Calculated properties

| Crystal | Space group | Method | Remark | Result | experiment |
|---|---|---|---|---|---|
| Pd2ZrSn | Fm-3m | rev-vdW-DF2 | - | lattice constant a 6.595 angstrom | a = 6.561 Å (cubic MnCu2Al-type full Heusler, 300 K, powder XRD) |
| tetragonal GdC2 | - | optB88-vdW | - | formation enthalpy -0.33 eV per atom | formation enthalpy -25 kcal/mol (298 K) |
| orthorhombic BaTi4O9 | Pmmn, orthorhombic | RPBE | - | total (electronic + ionic) dielectric constant 92.7 | static permittivity 37 (ceramic) |
| C15 ZrCo2 | - | PET-OMATPES (a learned potential that was trained on r2SCAN), at its own relaxed structure and not DFT's | - | atomic volume 14.0 Å^3/atom | volume 13.89 Å³/atom (diffraction) |
| cubic TlMnCl3 | - | vdW-DF2 | - | shear modulus (isotropic average) 15.5 GPa; isotropic Young's modulus 40.3 GPa; orientation-averaged Poisson's ratio 0.303; C11 53.8 GPa; C12 24.4 GPa; C13 24.4 GPa | - |
| smithsonite (ZnCO3) | - | r2SCAN+D4 | - | lattice constant a 4.641 angstrom; lattice constant c 14.885 angstrom | a = 4.653, c = 15.026 Å (smithsonite) |
| tetragonal Pt2Si | I4/mmm, tetragonal | PET-OMat (a learned potential that was trained on PBE), at its own relaxed structure and not DFT's | - | formation enthalpy -0.71 eV per atom | formation enthalpy -190 kJ/mol (298.15 K, calorimetry) |
| rhombohedral CrF3 | R-3c, rhombohedral | r2SCAN+U | - | lattice constant a 4.916 angstrom; lattice constant c 13.296 angstrom | a = 4.98, c = 13.22 Å (trigonal) |
| wolframite InTaO4 | P2/c | DFT-PBE | - | lattice constant a 4.884 angstrom; b 5.877 angstrom; lattice constant c 5.220 angstrom; crystallographic angle β 91.35 deg | a = 4.832 Å (powder XRD, on the paper's own axes) |
| Ruddlesden-Popper Sr2TiO4 | - | PBE+D3 | - | lattice constant a 3.888 angstrom; lattice constant c 12.563 angstrom | a = 3.886, c = 12.597 Å (K2NiF4 type) |
| gray As | - | vdW-DF3-opt2 | - | shear modulus (isotropic average) 32.4 GPa; isotropic Young's modulus 79.4 GPa; orientation-averaged Poisson's ratio 0.224; C11 132 GPa; C12 42.2 GPa; C13 29.1 GPa | Young's modulus 75.8 GPa, C11 130 GPa (trigonal, single crystal, 298 K), C12 19.7 GPa (α-As), C13 62.3 GPa (295 K, quoted from Pace et al.) |
| CaWO4 | I41/a | r2SCAN+D4 | the highest of several in any direction | longitudinal optical phonon frequency at the Γ point 904 cm^-1 | - |